First-principles data

compound, symmetry, case, experimental value, theory, remark, result
KLiTi₄O₈, F4̄3m, "neutral native O interstitial, simulation box of 28 atoms", -, vdW-DF-C09, -, mean density of states in a window of roughly ±0.4 eV centred on E_F 0.220 states/eV per atom
NbPO₅, P4/nmm, "neutral native O interstitial, 28-atom supercell, elemental reference states", -, GGA-PBEsol, -, formation enthalpy 1.60 eV
C54 TiGe₂, -, -, volume 15.97 Å³/atom (diffraction), GGA-PBEsol, -, average volume per atom 15.5 Å3/atom
B2 CoAl, Pm3̄m, -, -, r²SCAN, -, mean density of states in a window of roughly ±0.2 eV centred on E_F 0.353 states/eV per atom; average band velocity magnitude at E_F 2.945 10⁵ m/s
B2 PtAl, Pm-3m, "(110) surface, 17.3 Å film", -, GGA-PBE, -, mean density of states in a window of roughly ±0.2 eV centred on E_F 0.362 states/eV per atom
ordered Sb₂Se₁.₅Te₁.₅, C2/m, -, -, GGA-PBE, -, enthalpy of formation -0.19 eV per atom
CdHgSeTe, R3m, "As substituting for Se, 1 in 7", -, GGA-PBE, -, ΔE_sub 1.42 eV
ordered W₀.₅Mo₀.₅Si₂, C2/m, "(100) surface plane, 15.6 Å thick film", -, GGA-PBE, -, work function φ 4.53 eV
LaRuSi, P4/nmm, "neutral missing La atom, 24-atom supercell, elemental reference states", -, PET-MAD-S 1.6 (machine-learned potential), -, formation enthalpy 2.76 eV
Bi3SbSTe5, P1, "neutral Bi vacancy (site 2 of 3), 30-atom cell", -, HSE, -, maximum site-projected spin moment 0.207 Bohr magnetons
NaCrS₂, P3̄m1, "(112̄0) surface plane, 7.0 Å thick film", -, HSE03, -, maximum site-projected spin moment 3.132 Bohr magnetons
SnHf₂Se₆, -, 2D sheet, -, MACE-MPA-0 (machine-learned potential), -, enthalpy of formation -1.00 eV per atom
graphite (C), P6₃/mmc, "neutral interstitial H atom, simulation box of 36 atoms", -, rev-vdW-DF2, -, displacement d_max of the most displaced host atom 0.271 Å
corundum-type In₂S₃, -, "(0001) surface plane, 6.0 Å thick film", bulk In2S3 (I41/amd): band gap 1.96 eV, HSE06@PBE, -, calculated energy band gap 2.13 eV
K, Im3̄m, "(001) surface plane, 10.4 Å thick film", "K (bcc, Im-3m): mean surface energy 0.149 J/m²", GGA-PBEsol, -, surface energy per unit area 0.13 J/m²
zircon-type BNbO₄, -, "neutral missing B atom, simulation box of 36 atoms", -, GGA-PBE, -, average outward displacement of the defect's nearest neighbors 0.087 Å; displacement d_max of the most displaced host atom 0.087 Å
ordered Ge₀.₅Sn₀.₅O₂, Cmmm, "(010) surface plane, 6.6 Å thick film", -, GGA-PBE, -, calculated lowest direct bandgap 1.370 eV
CsAg₃S₂, C2/m, "(100) surface plane, 14.6 Å thick film", -, r²SCAN, -, average nearest-neighbor distance 2.650 Å; slab thickness between the outermost nuclei 14.88 Å; minimum nearest-neighbour distance 2.312 Å
In4AsN3, P-43m, "Sn substituting for N, 1 in 12", -, GGA-PBE, -, mean distance between the dopant and its 4 nearest neighbours 2.867 Å; change in average atomic volume 4.743 %
GeS, R3m, "neutral missing S atom, simulation box of 32 atoms", -, GGA-PBEsol, -, average outward displacement of the defect's nearest neighbors -0.152 Å; displacement d_max of the most displaced host atom 0.447 Å
InAlN2, P3m1, "(11-20) surface, 6.6 Å film", -, PBE+D3, doubtful: it includes the strain energy of another functional's geometry, surface energy per unit area 1.59 J/m²
ordered WSi₁.₅Ge₀.₅, Amm2, "(010) surface plane, 6.9 Å thick film", -, PW91, doubtful, mean density of states in a window of roughly ±0.2 eV centred on E_F 0.633 states/eV per atom
zinc-blende Si₀.₅Ge₀.₅, F4̄3m, "neutral missing Ge atom, supercell of 32 atoms, under germanium-rich conditions", -, GGA-PBE, doubtful: it includes the strain energy of another functional's geometry, formation enthalpy 3.45 eV
Na₂BiSbO₆, R3, -, -, GGA-PBE, -, average volume per atom 14.4 Å3/atom
stishovite (SiO2), P42/mnm, "(100) surface, 10.5 Å film", SiO2 (amorphous): mean surface energy 0.26 J/m² (siloxane (Si-O-Si) surface), LAK, doubtful: it includes the strain energy of another functional's geometry, surface energy per unit area 1.31 J/m²
α-Ta₂C, -, "(101̄0) surface plane, 8.1 Å thick film", -, GGA-PBE, -, surface energy per unit area 3.61 J/m²
InGa2PAs2, Imm2, "(100) surface, 8.1 Å film", -, GGA-PBEsol, -, E_vac − E_VBM 5.11 eV
Sn₂Si₃C₂Ge₃, R3m, "(112̄0) surface plane, 7.5 Å thick film", -, r²SCAN, doubtful, work function φ 4.53 eV
beta-PbO, Pbcm, -, volume 19.30 Å³/atom (diffraction), PBE+D3(BJ), -, average volume per atom 19.4 Å3/atom
GaAlNAs, P3m1, "(112̄0) surface plane, 3.5 Å thick film", -, DFT-LDA, -, electron affinity (EA) 3.34 eV
MoB₄, Immm, "(110) surface plane, 7.6 Å thick film", -, GGA-PBE, -, work function φ 5.00 eV
TaMoS4, P-6m2, "As substituting for S (next to 3 Ta), 25% As", -, PBE+D3(BJ), doubtful, mean density of states in a window of roughly ±0.4 eV centred on E_F 0.274 states/eV per atom